{"formula": "hexagonal FeTe", "sg": "P63/mmc", "case": "started as Pnma", "xc": "GGA-PBEsol", "V/N [Å^3/atom]": 17.3, "experimental value": "volume = 17.67 Å³/atom (diffraction)"}